{"formula": "NaLiSiH6", "sg": "No. 216", "xc": "PBEsol+D3(BJ)", "incompressibility [GPa]": 37}
{"formula": "Na4HgAs2", "sg": "R-3m", "xc": "WC", "incompressibility [GPa]": 23}
{"formula": "ErNbO2", "sg": "R-3m", "xc": "MACE-MPA-0 (machine-learned potential)", "incompressibility [GPa]": 260}
{"formula": "α-titanium", "xc": "GFN1-xTB (tight binding)", "incompressibility [GPa]": 153, "expt.": "bulk modulus 110 GPa (hcp)"}
{"formula": "HgZnTe2", "sg": "No. 186", "xc": "DFT (r2SCAN)", "incompressibility [GPa]": 44}
{"formula": "Ga3AlN2P2", "sg": "No. 8", "xc": "PET-MAD-S 1.6 (machine-learned potential)", "incompressibility [GPa]": 112}
{"formula": "L12 Pt3Mn", "sg": "No. 221", "xc": "CHGNet 0.3.0 (machine-learned potential)", "incompressibility [GPa]": 152}
{"formula": "B2 NiMn", "xc": "DFT (PBE)", "incompressibility [GPa]": 148}
{"formula": "anatase hafnium dioxide", "xc": "PET-OMAD-S (machine-learned potential)", "incompressibility [GPa]": 190, "expt.": "HfO2 (PbCl2 type, Pnma): bulk modulus 340 GPa"}
{"formula": "wurtzite gallium(III) phosphide", "xc": "GFN1-xTB (tight binding)", "incompressibility [GPa]": 69, "expt.": "GaP (F-43m): bulk modulus 88.7 GPa"}
{"formula": "AgZn2InSe4", "sg": "No. 8", "xc": "MACE-MPA-0 (machine-learned potential)", "incompressibility [GPa]": 48}
{"formula": "ZrSi4C5", "sg": "No. 160", "xc": "SevenNet-l3i5+D3(BJ) (machine-learned potential)", "incompressibility [GPa]": 187}
{"formula": "ScNiBi", "sg": "No. 216", "case": "in the ScNiSb lattice", "xc": "WC", "incompressibility [GPa]": 136}
{"formula": "Al3As2P", "sg": "P3m1", "xc": "DFT (PBEsol)", "incompressibility [GPa]": 77}
{"formula": "pyrite-type silicon diarsenide", "xc": "DFT (PBEsol)", "incompressibility [GPa]": 91}
{"formula": "cubic cesium manganese trifluoride", "xc": "DFT (PBE)", "incompressibility [GPa]": 66}
{"formula": "hcp Ir", "sg": "P63/mmc", "xc": "DFT (PBE)", "incompressibility [GPa]": 358, "expt.": "Ir (phase not stated): bulk modulus 355 GPa (298 K, isothermal)"}
{"formula": "FePtPd2Ni4", "sg": "No. 25", "xc": "EAM (force field)", "incompressibility [GPa]": 169}
{"formula": "Mn2TeSe", "sg": "No. 156", "xc": "MACE-MPA-0 (machine-learned potential)", "incompressibility [GPa]": 39}
{"formula": "Pt2NCl", "sg": "No. 115", "xc": "DFT (PBEsol)", "incompressibility [GPa]": 149}
{"formula": "VC (vanadium monocarbide)", "sg": "No. 225", "case": "in the TiC lattice", "xc": "DFT (PBEsol)", "incompressibility [GPa]": 189}
{"formula": "Pb2ZrTiO6 (PZT 50/50)", "sg": "No. 160", "xc": "DFT (PBEsol)", "incompressibility [GPa]": 133, "expt.": "PbZr0.5Ti0.5O3 (alloy): bulk modulus 76 GPa (ceramic, sample possibly porous)"}
{"formula": "BeCd3S3Se", "sg": "No. 160", "xc": "PET-OMAD-S (machine-learned potential)", "incompressibility [GPa]": 61}
{"formula": "MgHg4Se5", "sg": "No. 119", "xc": "DFT (PBEsol)", "incompressibility [GPa]": 50}